{"formula": "Co3SiO5", "sg": "Pmn21", "xc": "PBE+U", "net magnetization [μB/atom]": 0.0}
{"formula": "tetragonal Pb2SSe", "sg": "P4/mmm", "xc": "SevenNet-0 (machine-learned potential)", "relative energy E_rel (reference: Pmm2 structure) [meV atom⁻¹]": 0.32}
{"formula": "ilmenite-type LiNbO3", "sg": "R-3", "xc": "DFT (r2SCAN)", "calculated E_g (direct) [eV]": 4.313, "lab value": "LiNbO3 (R3c): smallest direct gap = 4.3 eV (single crystal, 298 K, direct transition)"}
{"formula": "trigonal In2LaO6Sb", "sg": "P-3m1", "xc": "HSE06@PBE", "calculated E_g (direct) [eV]": 3.525}
{"formula": "tetragonal As2Ni4Ti", "sg": "P42/mnm", "xc": "DFT-PBE", "density of states within about 0.4 eV of the Fermi energy [states/eV per atom]": 0.796}
{"formula": "3R-CuInO2", "case": "ε_biax = -1% in the (0001) plane", "xc": "DFT-PBEsol", "lattice parameter a [Å]": 3.277, "length of lattice vector c [Å]": 17.42, "crystallographic density D_x [g/cm^3]": 6.468, "mean nearest-neighbour (NN) spacing [Å]": 1.914, "minimum first-shell coordination distance d_min of In [Å]": 2.177, "largest In–ligand distance in the first coordination shell [Å]": 2.177, "lab value": "unstrained CuInO2 (3-layer polytype, R-3m): a = 3.29, c = 17.39 Å (powder)"}
{"formula": "Bi2Sb2S3Te3", "sg": "Cm", "case": "-2% biaxial strain in the (010) plane", "xc": "PBE+D3(BJ)", "effective mass of electrons [m0]": 0.18}
{"formula": "monoclinic AlIn3P4", "sg": "Cm", "case": "-0.8% uniaxial deformation along [001]", "xc": "DFT (r2SCAN)", "total energy per atom referenced to zero strain [meV atom⁻¹]": 0.501, "tension-positive uniaxial stress [GPa]": -0.810}
{"formula": "RuCoNiSi6", "sg": "P3m1", "case": "-0.75% biaxial strain in the (0001) plane", "xc": "DFT (r2SCAN)", "density of states within about 0.2 eV of the Fermi energy [states/eV per atom]": 0.358}
{"formula": "hexagonal CSi", "sg": "P-6m2", "xc": "PBE+D3(BJ)", "V/N [Å3/atom]": 9, "lab value": "CSi (27-layer polytype, R3m): volume = 10.34 Å³/atom (diffraction)"}
{"formula": "tetragonal Ga2NiSe4", "sg": "I-42m", "xc": "SevenNet-0 (machine-learned potential)", "V/N [Å3/atom]": 24}
{"formula": "trigonal C3HfTa2", "sg": "P-3m1", "case": "ε_biax = -2.4% in the (0001) plane", "xc": "LDA (VWN)", "density of states within about 0.2 eV of the Fermi energy [states/eV per atom]": 0.286}